Simulation summary

GGA-PBEsol gives a neutral Si vacancy (6-fold site) in GeSi2N4 (space group Imma) (28-atom cell, from the pure elements) a formation energy E_f of 9.22 eV. WC gives a neutral Sn vacancy (site 1 of 2) in Sn2Ge3Si3 (space group Pm) (32-atom cell) a calculated energy gap between occupied and unoccupied states of 0.000 eV. GGA-PBEsol gives the (10-10) surface of CoNi (space group R-3m) (3.5 Å film) a near-Fermi-level density of states (DOS, window half-width ≈ 0.2 eV) of 1.388 states/eV per atom, a spin polarisation in the vicinity of the Fermi level of -76.76 % and a highest spin magnetic moment among all atomic sites of 1.873 μB. rev-vdW-DF2 predicts that a free-standing 2D crystal of rhombohedral SnPS3 (space group R-3, No. 148) (2 monolayers) has a conduction band minimum below the vacuum level of 4.30 eV. DFT-LDA predicts that the hexagonal sodium antimonide(10-10) surface (13.9 Å thick layer) has a WF of 3.40 eV. PBE+D3(BJ) predicts that Ta2Pt2SSe7 (space group Pm) has a lattice parameter a of 6.039 Å, a lattice parameter b of 3.549 Å, a unit-cell parameter c of 11.54 Å, a crystallographic density D_x of 8.974 g/cm³, an average nearest-neighbor distance of 2.502 Å and a β (conventional cell) of 91.23 degrees. GGA-PBE gives the L12 Fe3Ge(111) surface (4.2 Å thick layer) a magnetic moment of 1.70 μB/atom. DFT-LDA gives the (11-20) surface of LaYO3 (space group P3m1) (5.7 Å film) a conduction band minimum below the vacuum level of 1.55 eV. GGA-PBE predicts that a neutral Al vacancy in GaAlNAs (space group R3m) (28-atom cell) has a mean outward NN displacement Δr around the defect of 0.558 Å and a maximum host-atom displacement of 0.564 Å. r2SCAN meta-GGA predicts that a Nb-for-W substitution (Nb_W) in orthorhombic WPt2 (space group Immm, No. 71) (1/9 substitution) has a near-Fermi-level density of states (DOS, window half-width ≈ 0.4 eV) of 0.491 states/eV per atom. As measured, GaAlO3 (alloy, R-3c) has a band gap of 6.45 eV (film, XPS energy-loss onset). GGA-PBEsol gives the rhombohedral GaAlO3(10-11) surface (space group R-3, No. 148) (16.1 Å thick layer) a calculated direct band gap of 2.743 eV. In the lab, Ba0.5Sr0.5TiO3 (alloy, Pm-3m) shows an optical gap of 3.2 eV (film, spin-coated at 8000 rpm on Si(100), annealed 850 C, reflectance Tauc plot). GGA-PBEsol predicts that a Ni-for-Ti substitution (Ni_Ti) (site 1 of 2) in tetragonal BaSrTi2O6 (BST50) (space group P4mm, No. 99) (1/8 substitution) has a calculated largest spacing between adjacent energy levels near the Fermi level of 0.636 eV and a calculated energy gap between occupied and unoccupied states of 0.180 eV. DFT-LDA predicts that a free-standing 2D crystal of trigonal WSSe (space group P-3m1, No. 164) (4 monolayers) has a conduction band minimum below the vacuum level of 5.17 eV. GGA-PBE predicts that rhombohedral Li2CdZnF6 (space group R3, No. 146) has a calculated largest spacing between adjacent energy levels near the Fermi level of 3.954 eV and a calculated energy gap between occupied and unoccupied states of 3.954 eV. Experiment gives NiAl (Pm-3m) a formation enthalpy of -118 kJ/mol (β′, 298 K). GGA-PBEsol predicts that B2 nickel monoaluminide (remark: doubtful: it includes the strain energy of another functional's geometry) has a ΔE_f of -0.68 eV per atom. GGA-PBE predicts that the B2 cobalt aluminide(110) surface (8.1 Å thick layer) has an average nearest-neighbor distance of 2.437 Å, a vertical distance between the film's topmost and bottommost nuclei of 6.233 Å and a shortest interatomic distance d_min of 2.408 Å. GGA-PBEsol gives monoclinic In3GaPSb3 (space group Cm, No. 8) a near-Fermi-level density of states (DOS, window half-width ≈ 0.4 eV) of 0.096 states/eV per atom and a formation energy referenced to the Cm phases of In4PSb3 and Ga4PSb3 of 34.52 meV/atom. GGA-PBE predicts that the CaF2-type nickel disilicide(111) surface (12.6 Å thick layer) has an average nearest-neighbor distance of 2.336 Å, a vertical distance between the film's topmost and bottommost nuclei of 10.76 Å and a shortest interatomic distance d_min of 2.317 Å. GGA-PBEsol predicts that the (001) surface of Ag (space group Fm-3m) (14.2 Å film) has an average nearest-neighbor distance of 2.852 Å, a vertical distance between the film's topmost and bottommost nuclei of 12.14 Å and a shortest interatomic distance d_min of 2.843 Å. GGA-PBEsol gives the tetragonal LaPtNiSi2(100) surface (space group I4mm, No. 107) (4.2 Å thick layer) an average nearest-neighbor distance of 2.469 Å, a vertical distance between the film's topmost and bottommost nuclei of 2.143 Å and a shortest interatomic distance d_min of 2.253 Å. GGA-PBE gives the hexagonal Nb2BP(11-20) surface (space group P6_3/mmc, No. 194) (5.0 Å thick layer) a near-Fermi-level density of states (DOS, window half-width ≈ 0.2 eV) of 0.502 states/eV per atom. PBE+D3(BJ) predicts that a free-standing 2D crystal of rhombohedral GaS (gallium(II) sulfide) (space group R-3m, No. 166) (2 monolayers) has an electron band mass of 0.20 m₀. GGA-PBEsol predicts that a (11-20)-oriented surface of trigonal ZnSiN2 (zinc silicon nitride) (space group P3m1, No. 156) (9.1 Å thick layer) has a VBM depth below vacuum of 5.18 eV. HSE06@PBE predicts that Cd2SeTe (space group P3m1) has a calculated direct band gap of 0.966 eV. GGA-PBE gives In2CTe (space group R3m) a ΔE_f of 0.46 eV per atom. GGA-PBE predicts that a free-standing 2D crystal of ordered Ta2Se0.5S0.5 (remark: doubtful) has a WF of 3.64 eV. GFN1-xTB (tight binding) gives a neutral Cu interstitial in Si2CGe (space group P3m1) (32-atom cell) a near-Fermi-level density of states (DOS, window half-width ≈ 0.4 eV) of 0.159 states/eV per atom. GGA-PBEsol gives the orthorhombic TaWN2(100) surface (space group Imm2, No. 44) (7.3 Å thick layer) a near-Fermi-level density of states (DOS, window half-width ≈ 0.2 eV) of 0.417 states/eV per atom. r2SCAN+rVV10 predicts that monoclinic Bi2Sb2Se3Te3 (space group Pm, No. 6) (remark: doubtful: it includes the strain energy of another functional's geometry) has a ΔE_f of -0.26 eV per atom. GGA-PBEsol predicts that the orthorhombic SnGe4Si(010) surface (space group Imm2, No. 44) (film thickness: 4.1 Å, termination: H) has a VBM depth below vacuum of 4.71 eV. PBE+D3(BJ) predicts that a sheet of Sn2SeS3 (space group P-3m1) (2 layers) has a calculated direct band gap of 1.222 eV. GGA-PBEsol gives a Cd-for-Bi substitution (Cd_Bi) in a sheet of BiSbSeTe2 (1/4 substitution) (remark: doubtful) a cell spin magnetic moment of 0.094 μB and a highest spin magnetic moment among all atomic sites of 0.018 μB.